Computed values

Si$_{3}$CO$_{8}$ (space group C2, #5) by DFT (PBEsol) -> unit-cell parameter a 6.568 Å, b lattice parameter 6.560 Å, c-axis lattice parameter 6.519 Å
α-PbO2-type stannic oxide(100) surface (space group Pbcn, #60), film thickness 9.6 Å by PBE+rVV10L -> ionization potential 7.92 eV [experiment: SnO2 (P42/mnm): ionisation energy = 7.9 eV]
FeCoB(110) surface (space group Fmmm, #69), film thickness 5.3 Å by MACE-MPA-0 (machine-learned potential) -> surface energy σ 2.73 J m-2
InGaAlN$_{3}$ (space group P2$_{1}$, #4) by SCAN -> computed lowest direct bandgap 2.236 eV
InGaAlSb$_{3}$(100) surface (space group Imm2, #44), film thickness 4.4 Å by DFT (PBE) (remark: doubtful: it includes the strain energy of another functional's geometry) -> surface energy σ 0.35 J m-2
rock-salt zirconium mononitride(001) surface (space group Fm-3m, #225), film thickness 6.9 Å by DFT-LDA -> average DOS within approximately ±0.2 eV of the Fermi level 0.314 states/eV per atom
Ni$_{3}$PSn$_{2}$Cl (space group R3m, #160), neutral chlorine vacancy, 28-atom simulation cell, with respect to the elemental phases by DFT (PBEsol) (remark: doubtful: it includes the strain energy of another functional's geometry) -> formation energy E$_{f}$ 2.14 eV
alpha-germanium monoselenide (space group Pnma, #62) by GLLB-SC -> computed E$_{gap}$ 1.26 eV [experiment: band gap = 1.0 eV (single crystal, optical absorption)]
NbMoS$_{4}$ (space group P-6m2, #187), bismuth dopant on a molybdenum site, site fraction 1/4 by MACE-MPA-0 (machine-learned potential) (remark: doubtful: it includes the strain energy of another functional's geometry) -> substitutional energy 5.28 eV
Sn5ZnO6 (space group Pm), sheet, 2 layers by SevenNet-l3i5+D3(BJ) (machine-learned potential) -> cleavage energy 0.44 J m-2
CrB-type strontium monosilicide(100) surface (space group Cmcm, #63), film thickness 7.2 Å by PBE+D3(BJ) -> average DOS within approximately ±0.2 eV of the Fermi level 0.711 states/eV per atom
YLuTa$_{2}$O$_{8}$ (space group P2, #3) by DFT (PBE) -> incompressibility 74 GPa
ordered Sc$_{0.6}$In$_{0.4}$N (space group C2/m, #12) by DFT (PBEsol) -> unit-cell parameter a 10.56 Å, b lattice parameter 3.227 Å, c-axis lattice parameter 7.871 Å, ∠(a, c) of the conventional cell 119.4 deg
ordered Si$_{0.125}$Ge$_{0.875}$ (space group R3, #146) by revTPSS (remark: doubtful: it includes the strain energy of another functional's geometry) -> formation energy 0.11 eV per atom
Hf3TiN4 (space group Pm-3m) by DFT-LDA (remark: doubtful: it includes the strain energy of another functional's geometry) -> alloy formation enthalpy from the Fm-3m parent compounds HfN and TiN 21.12 meV atom⁻¹
O3-type sodium chromium disulfide(11-20) surface, film thickness 8.8 Å by r2SCAN meta-GGA -> surface energy σ 0.97 J m-2
ordered TiSi$_{0.5}$Ge$_{1.5}$ (space group P2/c, #13) by BLYP -> V/N 16.9 A^3/atom
Co$_{2}$Pd (space group P-3m1, #164), nickel dopant on a cobalt site, site fraction 1/18 by PET-OMat-S (machine-learned potential) -> substitutional energy -0.06 eV
Hf2CoAuSn2 (space group R3m), (11-20) surface, 4.4 Å film by DFT-LDA -> computed E$_{gap}$ 0.17 eV
SrCaPCl (space group P4/mmm), (110) surface, 9.1 Å film by DFT (PBEsol) -> surface energy σ 0.34 J m-2
ordered Hf$_{0.2}$Ti$_{0.8}$N(001) surface (space group Immm, #71), film thickness 7.6 Å by DFT (PBE) -> workfunction 3.04 eV
In$_{3}$PAsSb(100) surface (space group Imm2, #44), film thickness 8.9 Å by PBE+D3(BJ) -> electron affinity (EA) 4.03 eV
Ti3MoN2 (space group C2) by rSCAN -> computed E$_{gap}$ 0.00 eV
Co$_{3}$Au (space group Pm-3m, #221) by DFT (PBEsol) -> magnetization M 1.27 μB per atom